According to PET-OMat-S (machine-learned potential), TlAsTe2 (R3m) has a mean atomic volume of 31.5 Å³ per atom.

According to DFT (PBEsol), Ti3Si2 (P4/mbm) has a mean atomic volume of 14.8 Å³ per atom.

At the r2SCAN meta-GGA level, Pd2PtAgO6 (Cmmm) shows a mean atomic volume of 11.5 Å³ per atom.

At the r2SCAN meta-GGA level, Al6P5As (C2) shows a mean atomic volume of 20.9 Å³ per atom.

At the r2SCAN meta-GGA level, Ir2MoHg (P4/mmm) shows a mean atomic volume of 15.9 Å³ per atom.

According to EAM (force field), Al4Ag (I4/mmm) has a mean atomic volume of 16.6 Å³ per atom.

At the DFT (PBEsol) level, ZnCaPbS3 (Cmcm) shows a mean atomic volume of 22.5 Å³ per atom.

At the MACE-MPA-0 (machine-learned potential) level, HgCu2GeS2Se2 (P1) shows a mean atomic volume of 22.3 Å³ per atom.

At the r2SCAN meta-GGA level, PtAuGa2 (Pmc21) shows a mean atomic volume of 16.7 Å³ per atom.

At the r2SCAN meta-GGA level, Ir2TbB2 (Fddd) shows a mean atomic volume of 14.6 Å³ per atom.

At the HSE06+D3 level, beta-lead monoxide (Pbcm) shows a mean atomic volume of 20.1 Å³ per atom. Experimentally, PbO (Pbcm) has a volume of 19.30 Å³/atom (diffraction).

At the HSE06+D3(BJ) level, TaSnSe4 (C2/m) shows a mean atomic volume of 23.2 Å³ per atom.

At the rigid-ion Morse (force field) level, Sn3Mn2O8 (C2/m) shows a mean atomic volume of 13.1 Å³ per atom.

According to DFT (PBEsol), Ga2SeSTe (Cc) has a mean atomic volume of 26.6 Å³ per atom.

At the DFT (PBEsol) level, IrK2O4 (C2/m) shows a mean atomic volume of 14.5 Å³ per atom.

According to MACE-MPA-0 (machine-learned potential), Ag3CuTh4As4O4 (I-42m) has a mean atomic volume of 17.8 Å³ per atom.

At the PET-OMat-S (machine-learned potential) level, BiInAu2 (P-6m2) shows a mean atomic volume of 24.9 Å³ per atom.

At the r2SCAN meta-GGA level, Au2Cs3Br (P4/mmm) shows a mean atomic volume of 39.8 Å³ per atom.

According to DFT (PBEsol), Sn5Se5S (C2/m) has a mean atomic volume of 26.1 Å³ per atom.

According to PET-OMAD-S (machine-learned potential), ZnPb3SSe3 (Amm2) has a mean atomic volume of 26.9 Å³ per atom.

According to DFT (PBEsol), AlInAs2 (P3m1) has a mean atomic volume of 25.4 Å³ per atom.

According to DFT (PBEsol), Pb3SeTe2 (Pmmn) has a mean atomic volume of 31.8 Å³ per atom.

According to rigid-ion Morse (force field), ZnAl2O4 (Cmcm) has a mean atomic volume of 8.4 Å³ per atom. Experimentally, ZnAl2O4 (Fd-3m) has a volume of 9.44 Å³/atom (diffraction).

According to PET-OMat-S (machine-learned potential), NiCoGe (Pmc21) has a mean atomic volume of 11.7 Å³ per atom.